First-principles data

DFT-HSE06 gives AgZnAlS3 (space group Cm) a calculated smallest direct gap of 2.539 eV.

DFT-PBEsol gives NaScIn2Cl6 (space group R3) a calculated smallest direct gap of 2.931 eV.

HSE12s gives MgCdPbZnSe4 (space group I-4, #82) (+2% uniaxial strain along [110], other dimensions held) a calculated smallest direct gap of 2.804 eV.

PBE0-1/3 predicts that HfSnS4 (space group P3m1, #156) (+1.5% biaxial strain in the (0001) plane) has a calculated smallest direct gap of 3.849 eV.

r2SCAN+D3(BJ) predicts that ZnAl2SnN4 (space group I-4, #82) has a calculated smallest direct gap of 2.255 eV.

vdW-DF3-opt2 gives CdI2-type silicon(IV) sulfide (+1% uniaxial strain along [11-20], other dimensions held) a calculated smallest direct gap of 1.892 eV.

DFT-HSE06 gives BaZrF6 (space group Fm-3m) (on the lattice of SrZrF6) a calculated smallest direct gap of 9.443 eV.

M08-SO gives LiMgH3 (space group R3c, #161) (+1.5% shear strain between [11-20] and [1-100]) a calculated smallest direct gap of 8.011 eV.

DFT-PBEsol predicts that WN2 (tungsten dinitride) (space group Fd-3m, #227) has a calculated smallest direct gap of 0.697 eV.

M05-2X gives stannite CZGeS (-0.5% biaxial strain in the (001) plane) a calculated smallest direct gap of 4.492 eV. Measurements on unstrained Cu2ZnGeS4 (stannite, I-42m) find a band gap of 2.25 eV (300 K, direct).

DSH gives CaPdBi2O6 (space group R3, #146) (on the lattice of SrPdBi2O6) a calculated smallest direct gap of 3.138 eV.

RS-DDH gives zincblende aluminium arsenide (+3% uniaxial strain along [110], other dimensions held) a calculated smallest direct gap of 2.421 eV. In the lab, unstrained AlAs (cubic, F-43m) shows a smallest direct gap of 2.95 eV.

WC predicts that LuGaF6 (space group R-3, #148) has a calculated smallest direct gap of 6.048 eV.

HLE17 predicts that Rb2NaAgTiS4 (space group C222) (on the lattice of Rb2NaAgTiSe4) has a calculated smallest direct gap of 2.134 eV.

DD-r2SCANH predicts that Rb2YScSe4 (space group P2/m, #10) (+2.4% uniaxial strain along [001]) has a calculated smallest direct gap of 3.079 eV.

B3LYP+SOC gives thortveitite-type scandium digermanate (space group C2/m, #12) a calculated smallest direct gap of 6.670 eV.

DFT-HSE06 gives CsRbK2I4 (space group P2/m, #10) (at 4 GPa) a calculated smallest direct gap of 5.218 eV.

DFT-HSE06 predicts that KHClI (space group Pm, #6) (at 8 GPa) has a calculated smallest direct gap of 4.428 eV.

DFT-r2SCAN gives Cd2Mg2SeTe3 (space group R3m, #160) a calculated smallest direct gap of 1.632 eV.

GLLB-SC predicts that NaIO3 (sodium iodate) (space group P63, #173) has a calculated smallest direct gap of 6.648 eV.

DFT-HSE06 predicts that Ag2AlGaSSe3 (space group P1) has a calculated smallest direct gap of 2.038 eV and a hole effective mass (harmonic mean over directions) of 0.452 m_0.

LAK predicts that GaIn3PAs3 (space group Cm, #8) has a calculated smallest direct gap of 0.740 eV.

DFT-PBEsol predicts that SrWO4 (space group P2/c) has a calculated smallest direct gap of 3.430 eV.

TPSSh gives ordered Sr0.75Ca0.25Se2 (space group P2, #3) a calculated smallest direct gap of 1.373 eV.

DFT-HSE06 gives NaLiAu2F8 (space group C2/m) (+1.2% biaxial strain in the (001) plane) a calculated smallest direct gap of 4.557 eV, a ΔE vs. the undeformed cell of 0.811 meV/atom and a ⟨σ_∥⟩ (tension positive) of 0.722 GPa.

BEEF-vdW predicts that TeO2 (space group C2) (remark: doubtful: it relaxed to a cell whose proportions differ from the given one's by over 8%) has a calculated smallest direct gap of 3.200 eV. Experimentally, TeO2 (alpha-TeO2 (paratellurite), P41212) has a smallest direct gap of 3.79 eV (powder, diffuse reflectance spectroscopy).

DFT-PBEsol predicts that InAl2BN4 (space group P-42m, #111) (at 5 GPa) has a calculated smallest direct gap of 2.095 eV.

DD-r2SCANH gives F (elemental fluorine) (space group Cmce, #64) (at 3 GPa) a calculated smallest direct gap of 11.80 eV.

HSE12s predicts that MgNiTh2N4 (space group Pmm2, #25) (+3% shear strain between [001] and [100]) (remark: doubtful) has a calculated smallest direct gap of 1.757 eV.

SOGGA gives ZnP2 (zinc diphosphide) (space group I4122, #98) (on the lattice of CdP2) a calculated smallest direct gap of 1.303 eV. When unstrained ZnP2 (P43212) is measured, the smallest direct gap is 2.46 eV (at an unstated temperature).

DFT-HSE06 gives Mg2AgInTe4 (space group I-42m, #121) a calculated smallest direct gap of 2.024 eV and a hole effective mass (harmonic mean over directions) of 0.325 m_0.

DFT-HSE06 predicts that Fr2NbOF5 (space group I4mm, #107) has a calculated smallest direct gap of 6.304 eV.